Calculated properties

tetragonal Ca₂Ir₄ZnSn₃ [P-4m2, tetragonal] / r²SCAN+rVV10 / density of states within about 0.2 eV of the Fermi level: 0.387 states/eV per atom
tetragonal CoPtPdSi₃ [P4mm, tetragonal] / MACE-MPA-0 (machine-learned potential) (remark: doubtful: it relaxed to a cell whose proportions differ from the given one's by over 8%; without LO-TO splitting) / highest zone-center phonon: 331 cm-1
orthorhombic Sc₂S₂Se [Immm, orthorhombic], applied [001]–[100] shear of +1.5% / DFT (PBEsol) / calculated smallest direct gap: 1.498 eV
monoclinic ordered Cu₂ZnSi₀.₅Ge₀.₅Se₃Te [Pm, monoclinic], applied [010]–[100] shear of +5.4% / HSE06 hybrid DFT / mean distance to the nearest neighbour: 2.409 Å / shortest distance from Te to its first shell of neighbours: 2.514 Å / longest distance from Te to its first shell of neighbours: 2.655 Å
tetragonal CaFe₂Si₂ [I4/mmm, tetragonal], at 2 GPa / MS0 / density of states within about 0.2 eV of the Fermi level: 0.377 states/eV per atom / spin polarisation near the Fermi level: -44.54 % / largest spin moment on one atom: 1.706 μB
tetragonal Ba₂Cu₂NiO₂Se₂ [I4/mmm, tetragonal] / DFT (PBEsol) / lowest optical phonon at the zone centre (negative if imaginary): 63.69 cm⁻¹
triclinic MgLiCuSnSTe₃ [P1, triclinic] / SevenNet-0 (machine-learned potential) / shear modulus (Hill average): 9.62 GPa / Young's modulus (Hill average): 26.35 GPa / Poisson's ratio (Hill average): 0.369 / longitudinal speed of sound in a polycrystal: 3.210 km/s / transverse speed of sound in a polycrystal: 1.462 km/s / elastic Debye temperature: 159.8 K
orthorhombic Ca₂SnO₄ (calcium orthostannate) [Pbam, orthorhombic] / DFT (PBEsol) / volume: 13.0 Å³/atom [experiment: volume 13.02 Å³/atom (diffraction)]
monoclinic ordered Sc₂Sn₀.₅Ge₀.₅Se [P2/m, monoclinic] / vdW-DF3-opt2 / density of states within about 0.2 eV of the Fermi level: 0.288 states/eV per atom
monoclinic La₄GeAsSe₂ [P2/m, monoclinic] / r2SCAN meta-GGA / formation energy: -1.92 eV/atom
rhombohedral ordered LiLuPdSn₀.₅Si₀.₅ [R3m, rhombohedral] / DFT (PBEsol) / bulk modulus: 103 GPa
rhombohedral HfSn₃S₇Se [R3m, rhombohedral] / MACE-MPA-0 (machine-learned potential) / formation energy: -0.66 eV/atom
Mn2NiMoO6 [R3], at 4 GPa / DFT (PBEsol) (remark: doubtful) / magnetic moment: 0.61 μB/atom
CO2 [Cmce], at 1 GPa / optB86b-vdW (remark: without LO-TO splitting) / highest zone-center phonon: 2353 cm-1 [experiment: CO2 (alpha-CO2 (cubic), Pa-3): highest zone-centre phonon 2344 cm⁻¹ (film, 65 K, infrared transmission spectroscopy)]
tetragonal Ti₂MnIr₂PdAl₂ [P-4m2, tetragonal], (001) in-plane biaxial strain of +2.4% / optB88-vdW / density of states within about 0.2 eV of the Fermi level: 0.366 states/eV per atom
hexagonal La₃CuSnS₇ [P6₃, hexagonal] / DFT-LDA (remark: doubtful: it includes the strain energy of another functional's geometry) / formation energy: -1.68 eV/atom
monoclinic TaMoCr₂C₂ [Pm, monoclinic] / rMS-RPBEl / volume: 11.5 Å³/atom
tetragonal LaLu₅Ru₄Ni₂ [I4/mmm, tetragonal] / PET-OMat-S (machine-learned potential) / formation energy: -0.40 eV/atom
hexagonal RuNi₃SiGe [P-6m2, hexagonal] / rSCAN / volume: 11.9 Å³/atom
orthorhombic ZrNbMo₂Si₂ [Pmn2₁, orthorhombic] / r²SCAN+SOC / formation energy: -0.65 eV/atom
MnRhNiGa [Pmmm] / r2SCAN meta-GGA / lowest optical phonon at the zone centre (negative if imaginary): 134.8 cm⁻¹
cubic Mg₂GeS₄ [Fd-3m, cubic] / r2SCAN meta-GGA / calculated smallest direct gap: 0.682 eV
tetragonal Pd₅PbGe [P4/mmm, tetragonal] / r2SCAN meta-GGA / elastic constant C33: 213.7 GPa / elastic constant C44: 59.07 GPa / Poisson's ratio (Hill average): 0.341 / longitudinal speed of sound in a polycrystal: 4.368 km/s / transverse speed of sound in a polycrystal: 2.143 km/s / elastic Debye temperature: 281.0 K
orthorhombic CN₂OSe₂ [P2₁2₁2₁, orthorhombic] / Hartree-Fock / onset of strong absorption (10 per μm): 8.382 eV / reflectance at 589 nm: 6.879 % / refractive index at 589 nm: 1.711 / extinction coefficient at 589 nm: 0.000 / refractive index at 193 nm: 1.902 / extinction coefficient at 193 nm: 0.000
tetragonal Tm₂PdPtAs₂ [P-4m2, tetragonal] / PET-OMat-S (machine-learned potential) (remark: without LO-TO splitting) / highest zone-center phonon: 173 cm-1
hexagonal PdPtGe [P6₃mc, hexagonal] / MACE-MPA-0 (machine-learned potential) / elastic constant C44: 54.33 GPa / Poisson's ratio (Hill average): 0.367 / longitudinal speed of sound in a polycrystal: 4.063 km/s / transverse speed of sound in a polycrystal: 1.859 km/s / elastic Debye temperature: 246.6 K
orthorhombic Cs₂Ca₂H₂Cl₃F [Cmme, orthorhombic] / SevenNet-0+D3(BJ) (machine-learned potential) / volume: 25.3 Å³/atom
tetragonal SnMn₄Se₂Te₃ [I-4m2, tetragonal] / HSE06 hybrid DFT / largest spin moment on one atom: 4.551 μB
tetragonal Y₂PdMn₃Ga₄ [P-4m2, tetragonal] / PET-OMat-S (machine-learned potential) / formation energy: -0.33 eV/atom
Mg2Cd3S3Se2 [Imm2], +1% uniaxial strain along [001], other dimensions held / r2SCAN meta-GGA / calculated smallest direct gap: 1.835 eV
tetragonal Co₂WGe₃ [P-4m2, tetragonal], fixed Co₂WSi₃ cell / r2SCAN meta-GGA / elastic constant C33: 424.5 GPa / elastic constant C44: 58.52 GPa / Poisson's ratio (Hill average): 0.354 / longitudinal speed of sound in a polycrystal: 5.983 km/s / transverse speed of sound in a polycrystal: 2.843 km/s / elastic Debye temperature: 400.9 K
tetragonal AgHg₂GaTe₄ [I-42m, tetragonal] / PET-OMat-S (machine-learned potential) / lowest optical phonon at the zone centre (negative if imaginary): 24.29 cm⁻¹